DFT results

* Sc2HfTe4 (Cmmm), (001) in-plane biaxial strain of +1%: BEEF-vdW density of states within about 0.2 eV of the Fermi level 0.663 states/eV per atom, energy relative to the unstrained cell 1.657 meV/atom, mean in-plane stress, positive in tension 0.930 GPa
* HfRh2Ni (P4/mmm): DFT (PBEsol) density of states within about 0.2 eV of the Fermi level 1.014 states/eV per atom, mean Fermi velocity 3.203 10⁵ m/s, shear modulus (Hill average) 113.8 GPa, Young's modulus (Hill average) 293.1 GPa, elastic constant C11 340.3 GPa, elastic constant C12 158.3 GPa
* GaAlTe3 (R32): DFT (PBEsol) formation energy -0.23 eV/atom
* Ni2Pt2Al (C2/m): DFT (PBEsol) bulk modulus 229 GPa
* Zr8Co3Ni (P422): LAK (remark: doubtful: it includes the strain energy of another functional's geometry) energy of mixing from Zr2Co and Zr2Ni in the I4/mcm structure 8.998 meV/atom
* BaSrLaHfO6 (Cm): DFT (PBEsol) (remark: doubtful: the cell and its end members may not have kept one structure) energy of mixing from Ba2LaHfO6 and Sr2LaHfO6 in the C2/m structure 3.779 meV/atom
* MgIrGa (I4mm): HSE06 hybrid DFT formation energy -0.51 eV/atom
* ordered In0.5Al0.5Bi (R3m): DFT (PBEsol) lowest optical phonon at the zone centre (negative if imaginary) 20.40 cm⁻¹
* LaAg3AuIn (R3m): HSE06 hybrid DFT volume 21.3 Å³/atom
* K2SrOsO6 (Fm-3m): DFT (PBEsol) bulk modulus 80 GPa
* CdAlGaSe3Te (P1), -1.5% biaxial strain in the (100) plane: PET-MAD-S 1.6+D3(BJ) (machine-learned potential) volume 26.7 Å³/atom
* NbVAu2 (P4/mmm), (110) in-plane biaxial strain of +1.5%: optB88-vdW density of states within about 0.2 eV of the Fermi level 1.196 states/eV per atom, mean Fermi velocity 3.281 10⁵ m/s, energy relative to the unstrained cell 5.238 meV/atom, mean in-plane stress, positive in tension 3.593 GPa
* KYS2 (P-3m1): SCAN volume 26.0 Å³/atom [experiment: KYS2 (R-3m): volume 25.54 Å³/atom (293 K, diffraction)]
* BaCd2N2 (P-3m1): r2SCAN meta-GGA volume 17.9 Å³/atom
* CoAl2 (Fm-3m): OFR2 calculated band gap 0.00 eV
* CaRh3InGe (P-6m2): PBEsol+DMFT calculated band gap 0.00 eV
* LaIr2B2N (I4/mmm), uniaxial strain ∥ [001]: +1.6%: r²SCAN+rVV10+SOC density of states within about 0.2 eV of the Fermi level 0.194 states/eV per atom, energy relative to the unstrained cell 2.398 meV/atom, uniaxial stress, positive in tension 3.770 GPa
* zirconium germanate (I41/a), (100) in-plane biaxial strain of +1.6%: DFT (PBEsol) calculated smallest direct gap 3.965 eV
* AgNa2BiBr6 (R3): DFT (PBEsol) lowest optical phonon at the zone centre (negative if imaginary) 40.02 cm⁻¹, mean electronic relative permittivity 4.819, long-wavelength refractive index (mean over directions) 2.195, birefringence (extraordinary less ordinary index) 0.057
* TaNbGe2Si2 (C2/m): MACE-MPA-0 (machine-learned potential) bulk modulus 170 GPa
* TaNi5 (Cmmm): HSE06 hybrid DFT calculated band gap 0.00 eV
* Ag2Hg2Sc2TeS5 (P1): DFT (PBEsol) bulk modulus 55 GPa
* CuInGe (F-43m): LAK density of states within about 0.2 eV of the Fermi level 0.199 states/eV per atom, mean Fermi velocity 8.784 10⁵ m/s
* In2Ga2AlAs5 (I-4m2), (001) in-plane biaxial strain of -0.8%: DFT (PBEsol) volume 24.6 Å³/atom